Crystal & Symmetry & Case & Method & Remark & Result & measured \\
\hline
R-Nb2O5 & C2/m & -1.2% uniaxial strain along [001] & LDA & - & volume 13.9 Å³ per atom & unstrained Nb2O5 (C2/m): volume = 14.64 Å³/atom (diffraction) \\
Hg3Zn5S7Se & P3m1 & - & WC & doubtful: it includes the strain energy of another functional's geometry & formation energy -0.54 eV per atom & - \\
Nb2Ru3 & #139 & - & MACE-MPA-0 (machine-learned potential) & - & formation energy -0.10 eV per atom & - \\
LaHfNO2 & #51 & at 5 GPa & r2SCAN & - & mean electron effective mass 0.54 electron masses & - \\
Si6C5Sn & #156 & - & LDA (VWN) & - & density of states within about 0.4 eV of the Fermi level 0.249 states/eV per atom & - \\
Cs2CaZn2S4 & #12 & +2% uniaxial strain along [010] & LDA & - & computed smallest direct gap 2.230 eV & - \\
LaLuAl2O6 & #123 & - & HSE06 & - & lattice constant a 3.719 Å; lattice constant c 7.433 Å; density 7.492 g/cm³; mean distance to the nearest neighbour 2.000 Å; shortest distance from Lu to its first shell of neighbours 2.586 Å; longest distance from Lu to its first shell of neighbours 2.630 Å & - \\
ordered Mg3Si0.5Ge1.5 & #8 & - & SevenNet-l3i5 (machine-learned potential) & - & bulk modulus 53 GPa & - \\